* SrPdH₆ (#166), uniaxial strain ε = -0.75% along [0001]: LDA mean electronic relative permittivity 5.623, long-wavelength refractive index (mean over directions) 2.371, birefringence (extraordinary less ordinary index) 0.090
* Ruddlesden-Popper Ba2ZrO4 (I4/mmm): GW (G0W0 from PBEsol) theoretical band gap 4.7 eV
* FrInS₂ (#15): r²SCAN theoretical band gap 2.8 eV
* SrAl4O7 (C2/c), +1% uniaxial strain along [010]: SevenNet-0 (machine-learned potential) volume 14 Å³/atom; vs experiment: unstrained SrAl4O7 (C2/c): volume = 13.03 Å³/atom (diffraction)
* BaLa₂SnO₆ (#146), uniaxial strain ε = +1.5% along [0001]: WC theoretical smallest direct gap 3.301 eV
* PoTeSe₄ (#10): HSE06+D3(BJ) (remark: doubtful: it includes the strain energy of another functional's geometry) energy of mixing from TeSe2 and PoSe2 in the R-3m structure 2.559 meV/atom
* Zr₆RuAlC₄ (#187): LAK (remark: doubtful: it includes the strain energy of another functional's geometry) formation energy -0.8 eV/atom
* Sr2InO3H (I4mm): MACE-MPA-0 (machine-learned potential) formation energy -1.9 eV/atom
* Zn₂GeSiN₄ (#121): MVS hole mass (harmonic mean over directions) 1.253 m_e
* TiMo3CN3 (Pm-3m): HSEsol (remark: without LO-TO splitting) highest zone-center phonon frequency 552 cm-1
* Y2ScAlN4 (R3m): LAK theoretical smallest direct gap 1.805 eV
* Mg₃Zn₂O₅ (#12): HSE06 theoretical smallest direct gap 4.820 eV, hole mass (harmonic mean over directions) 0.938 m_e
* HgMg3Se3Te (P3m1): PET-OMat-S (machine-learned potential) bulk modulus 41 GPa
* cristobalite-type AlPO4 (I-4): GLLB-SC theoretical smallest direct gap 10.37 eV
* YFe2S3 (P-3m1): WC (remark: not the ground state) density of states within about 0.2 eV of the Fermi level 1.197 states/eV per atom, spin polarisation near the Fermi level -84.99 %, largest spin moment on one atom 3.160 μB
* Ta₂NbSi₃C₆ (#156): GGA-PBEsol formation energy 0.1 eV/atom
* AuGaSTe (#9): BLYP volume 31 Å³/atom
* TaNbPd (#129): AM05 theoretical band gap 0.0 eV
* Cs₄ZnAs₂ (#166): GGA-PBEsol (remark: doubtful) mean electronic relative permittivity 5.447, long-wavelength refractive index (mean over directions) 2.334
* Si₃CSn₂ (#44), biaxial ε∥ = +0.75%, (100) plane: HSE06 density of states within about 0.2 eV of the Fermi level 0.070 states/eV per atom, energy relative to the unstrained cell 1.410 meV/atom, mean in-plane stress, positive in tension 1.396 GPa
* Ta₂Mo (#12): rSCAN density of states within about 0.2 eV of the Fermi level 0.928 states/eV per atom, mean Fermi velocity 4.840 10⁵ m/s
* rock-salt SrO, uniaxial strain ε = -0.5% along [110]: SG4 volume 17 Å³/atom; vs experiment: unstrained SrO (Fm-3m): volume = 17.19 Å³/atom (298 K, diffraction)
* MoCr₇ (#139): HSE03 theoretical band gap 0.0 eV
* cubic perovskite SrFeO3 (Pm-3m): GGA-PBEsol density of states within about 0.2 eV of the Fermi level 0.222 states/eV per atom, spin polarisation near the Fermi level -29.98 %, largest spin moment on one atom 2.724 μB; vs experiment: ordered moment = 2.7 μB (cubic perovskite, for Fe, spiral order, near-stoichiometric oxygen)